| formula | symmetry | case | measured | method | remark | result |
|---|---|---|---|---|---|---|
| CoPdNiSi$_{6}$ | Imm2 | (100) face, 3.8 Å thick | - | r2SCAN | - | specific surface energy 1.37 J m-2 |
| RbCu$_{4}$S$_{3}$ | P4/mmm | La$_{Rb}$ center, 1/4 substitution | - | PBE | - | lattice parameter along the a axis 3.892 Å; lattice constant c 9.238 Å; average distance from the dopant site to its 20 nearest neighbors 3.559 Å; change in average atomic volume -5.561 % |
| bronze-phase titanium dioxide | - | (001) face, 6.3 Å thick | TiO2 (P42/mnm): ionisation energy = 7.57 eV (single crystal, (001) face, UPS work function plus XPS valence-band edge) | PBEsol | - | ionization energy 7.10 eV |
| monoclinic Bi1 Ge1 Sb1 Te4 | P2/m, monoclinic | - | - | rev-vdW-DF2 | - | heat of formation -0.15 eV/atom |
| RbLaCl4 | R-3m | - | - | PET-OMAD-S (machine-learned potential) | - | bulk modulus 40 GPa |
| ZnCd3S4 | P-43m | - | - | LDA | - | energy of mixing ΔE$_{mix}$ (reference states: ZnS and CdS, both in space group F-43m) 9.855 meV atom⁻¹ |
| Ba$_{5}$Si$_{3}$ | P4/ncc | N$_{i}^{0}$ center, cell size N$_{atoms}$ = 32 | - | PBEsol | doubtful: the average over energy may be far from the value at the Fermi level itself, and can even change the other way | N(E) within ~0.4 eV of E$_{F}$ 0.620 states/eV per atom |
| MgZnO2 | P-6m2 | Cl substituting for O (next to 3 Mg and 2 Zn), 1 in 16 | - | PBEsol | - | substitutional energy 4.28 eV |
| In$_{4}$NAs$_{3}$ | R3m | (11-20) face, 4.1 Å thick | - | LDA | - | electron affinity (EA) 4.00 eV |
| Mn$_{3}$Ge | Pm-3m | (111) face, 10.4 Å thick | - | PBE | - | N(E) within ~0.2 eV of E$_{F}$ 1.209 states/eV per atom; spin polarization P close to the Fermi level 13.79 %; maximum spin magnetic moment on a single atom 2.106 μ_B |
| InLiO | P4/mmm | (110) face, 4.3 Å thick | - | PBE | - | calculated VBM–CBM gap 0.00 eV |
| RuTiO$_{4}$ | Cmmm | - | - | PBE | - | magnetization M 0.22 μB/atom |
| CdAl$_{2}$ | Immm | - | - | PBEsol | - | heat of formation 0.12 eV/atom |
| δ-AuSn | P6$_{3}$/mmc | (11-20) face, 8.7 Å thick | - | PBEsol | - | specific surface energy 0.78 J m-2 |
| Pt2CoNiCu4Al8 | Fmm2 | - | - | MACE-MPA-0 (machine-learned potential) | - | shear sound speed (polycrystalline) 2.155 km/s; Θ$_{D}$ (elastic) 306.7 K |
| In$_{2}$GaSb$_{2}$As | Cm | (010) face, 4.5 Å thick | - | PBE | - | ionization energy 4.91 eV |
| TaMnIrAl | F-43m | - | - | LDA | without LO-TO splitting | highest Γ-point phonon frequency 319 cm⁻¹ |
| In3Ga3AsP5 | Cm | - | - | MACE-MPA-0 (machine-learned potential) | - | Voigt–Reuss–Hill shear modulus 31.65 GPa; polycrystalline Young's modulus (Hill) 81.91 GPa; highest Γ-point phonon frequency of the simulation cell 342.8 cm⁻¹; energy of mixing ΔE$_{mix}$ (reference states: InGaAs$_{2}$ and InGaP$_{2}$, both in space group R3m) 7.696 meV atom⁻¹ |
| rock-salt TiN | Fm-3m | V substituting for Ti, 1 in 16 | - | PET-MAD-S 1.6 (machine-learned potential) | - | substitutional energy 1.49 eV |
| BiCuSeO | P4/nmm | - | - | TPSS | doubtful: it includes the strain energy of another functional's geometry | heat of formation -0.71 eV/atom |
| InGa$_{2}$Al$_{2}$Sb$_{5}$ | R3m | (11-20) face, 6.6 Å thick | - | PBEsol | - | specific surface energy 0.56 J m-2 |
| MgCdZn2S4 | Amm2 | neutral S vacancy (next to 2 Mg and 2 Zn), 32-atom cell | - | PBEsol | - | calculated widest band gap in the vicinity of the Fermi level 1.753 eV; calculated HOMO-LUMO energy gap ΔE$_{HL}$ 1.753 eV |
| copper(II) selenide | P6$_{3}$/mmc | (10-10) face, 10.1 Å thick | - | LDA | - | work function Φ 5.70 eV |
| LaFeSi | P4/nmm | (100) face, 8.1 Å thick | LaFeSi (P4/nmm): work function = 3.2 eV (powder) | vdW-DF-C09 | - | work function Φ 2.98 eV |
| GaAlB$_{2}$N$_{4}$ | P3m1 | - | - | PET-MAD-S 1.6 (machine-learned potential) | - | lowest ω$_{opt}$(Γ) (< 0 if imaginary) 135.0 cm⁻¹ |
| Si3GeO8 | C2 | - | - | PBE | - | mean high-frequency relative permittivity 2.369; long-wavelength refractive index n$_{∞}$ averaged over polarisation directions 1.539 |
| K2S | Fm-3m | (111) surface, 8.6 Å film | - | r2SCAN | - | mean nearest-neighbor separation 3.203 Å; slab thickness d between the centres of the outermost atoms 6.388 Å; shortest interatomic distance 3.198 Å |
| Zn2PI | R3m | (11-20) surface, 6.0 Å film | - | PBEsol | - | ionization energy 5.63 eV |
| Al$_{2}$GaSe$_{2}$S | - | two-dimensional crystal | - | LDA | - | ionization energy 6.00 eV |
| SiGe$_{3}$O$_{8}$ | P3 | - | - | PBEsol | doubtful: the cell and its end members may not have kept one structure | energy of mixing ΔE$_{mix}$ (reference states: SiO$_{2}$ and GeO$_{2}$, both in space group P6322) 7.761 meV atom⁻¹ |
| HfZrWMo$_{3}$ | R3m | V$_{Mo}^{0}$ center, vs. pure elements, 24 atoms/cell | - | PET-OMAD-S (machine-learned potential) | - | formation enthalpy 3.05 eV |
| brucite MgH$_{2}$O$_{2}$ | - | - | formation enthalpy = -924.66 kJ/mol (brucite, 298.15 K) | rev-vdW-DF2 | - | heat of formation -1.86 eV/atom |